formula  symmetry  method  result  measured
TiTaB₂  No. 123  MACE-MPA-0 (machine-learned potential)  elastic tensor component C44 103.6 GPa; Hill-averaged Poisson ratio 0.245; polycrystalline longitudinal sound velocity 7.003 km/s; vt (polycrystal) 4.069 km/s; elastic Debye temperature θD 589.7 K  -
Al₄PN₃  No. 160  PET-OMat-S (machine-learned potential)  elastic tensor component C44 69.14 GPa; Hill-averaged Poisson ratio 0.264; Vickers hardness HV from an empirical formula 11.89 GPa; polycrystalline longitudinal sound velocity 9.079 km/s; vt (polycrystal) 5.143 km/s; elastic Debye temperature θD 731.4 K  -
HfOS (hafnium oxysulfide)  No. 198  DFT-PBEsol  elastic tensor component C44 63.85 GPa; Hill-averaged Poisson ratio 0.323; polycrystalline longitudinal sound velocity 5.296 km/s; vt (polycrystal) 2.706 km/s; elastic Debye temperature θD 367.0 K  -
In4P3As  I-42m  GFN1-xTB (tight binding)  elastic tensor component C44 29.46 GPa; Hill-averaged Poisson ratio 0.341; Vickers hardness HV from an empirical formula 3.424 GPa; polycrystalline longitudinal sound velocity 4.402 km/s; vt (polycrystal) 2.165 km/s; elastic Debye temperature θD 241.5 K  -
ordered AlAs₀.₂₅P₀.₇₅  No. 115  PET-MAD-S 1.6 (machine-learned potential)  elastic tensor component C44 59.90 GPa; Hill-averaged Poisson ratio 0.250; Vickers hardness HV from an empirical formula 6.915 GPa; polycrystalline longitudinal sound velocity 7.114 km/s; vt (polycrystal) 4.109 km/s; elastic Debye temperature θD 491.5 K  -
K₂PtBr₄ (potassium tetrabromoplatinate(II))  No. 123  PET-OMAD-S (machine-learned potential)  elastic tensor component C44 5.87 GPa; Hill-averaged Poisson ratio 0.257; polycrystalline longitudinal sound velocity 2.211 km/s; vt (polycrystal) 1.264 km/s; elastic Debye temperature θD 130.2 K  -
face-centered cubic technetium  -  DFT-PBEsol  elastic tensor component C44 199.5 GPa; Hill-averaged Poisson ratio 0.291; polycrystalline longitudinal sound velocity 6.848 km/s; vt (polycrystal) 3.716 km/s; elastic Debye temperature θD 511.9 K  Tc (A3, P63/mmc): Debye temperature 411 K; Tc (hcp, P63/mmc): Poisson's ratio 0.31, longitudinal speed of sound 6.22 km/s (polycrystal, 298 K), transverse speed of sound 3270 m/s (polycrystal, 298 K)
SiC  P3m1  PET-OMAD-S (machine-learned potential)  elastic tensor component C44 112.4 GPa; Hill-averaged Poisson ratio 0.194; polycrystalline longitudinal sound velocity 11.43 km/s; vt (polycrystal) 7.045 km/s; elastic Debye temperature θD 1050 K  SiC (3C, F-43m): Debye temperature 1200 K; SiC (P63mc): longitudinal speed of sound 12.13 km/s (ceramic, pressureless sintered Enhanced Hexoloy, residual porosity, density 3.156 g/cm3, ultrasonic); SiC (phase not stated): transverse speed of sound 7220 m/s, or 7.22 km/s (ceramic, sintered plate, average of nine points, ultrasonic pulse-echo); SiC (α, P63mc): Poisson's ratio 0.168
ordered HgS₀.₅Se₀.₅  No. 156  PET-OMAD-S (machine-learned potential)  elastic tensor component C44 11.99 GPa; Hill-averaged Poisson ratio 0.382; polycrystalline longitudinal sound velocity 3.021 km/s; vt (polycrystal) 1.322 km/s; elastic Debye temperature θD 148.1 K  -
hexagonal rhenium diboride  No. 194  PET-OMAD-S (machine-learned potential)  elastic tensor component C44 256.9 GPa; Hill-averaged Poisson ratio 0.188; polycrystalline longitudinal sound velocity 7.191 km/s; vt (polycrystal) 4.458 km/s; elastic Debye temperature θD 704.3 K  C44 269 GPa (hexagonal ReB2 type, 295 K, resonant ultrasound spectroscopy), Poisson's ratio 0.21 (hexagonal ReB2 type, 295 K, resonant ultrasound spectroscopy), Debye temperature 738 K (polycrystal, 300 K, from elastic constants, resonant ultrasound spectroscopy)
TaNbN  No. 129  PET-OMat-S (machine-learned potential)  elastic tensor component C44 68.54 GPa; Hill-averaged Poisson ratio 0.352; polycrystalline longitudinal sound velocity 5.473 km/s; vt (polycrystal) 2.617 km/s; elastic Debye temperature θD 369.2 K  -
half-Heusler TaFeSb  F-43m  DFT-PBEsol  elastic tensor component C44 80.90 GPa; Hill-averaged Poisson ratio 0.287; polycrystalline longitudinal sound velocity 5.243 km/s; vt (polycrystal) 2.865 km/s; elastic Debye temperature θD 369.8 K  -
layered LiRhO2  R-3m  DFT-PBEsol  elastic tensor component C44 35.35 GPa; Hill-averaged Poisson ratio 0.328; polycrystalline longitudinal sound velocity 5.626 km/s; vt (polycrystal) 2.846 km/s; elastic Debye temperature θD 451.6 K  -
ordered In₀.₅Al₀.₅N  No. 156  PET-OMAD-S (machine-learned potential)  elastic tensor component C44 58.78 GPa; Hill-averaged Poisson ratio 0.307; Vickers hardness HV from an empirical formula 10.67 GPa; polycrystalline longitudinal sound velocity 6.816 km/s; vt (polycrystal) 3.598 km/s; elastic Debye temperature θD 510.4 K  -
ordered Hg₀.₅Zn₀.₅Se  No. 156  PET-OMAD-S (machine-learned potential)  elastic tensor component C44 17.56 GPa; Hill-averaged Poisson ratio 0.344; polycrystalline longitudinal sound velocity 3.410 km/s; vt (polycrystal) 1.661 km/s; elastic Debye temperature θD 188.9 K  -
YLi₂B₂C  No. 139  PET-OMat-S (machine-learned potential)  elastic tensor component C44 26.07 GPa; Hill-averaged Poisson ratio 0.295  -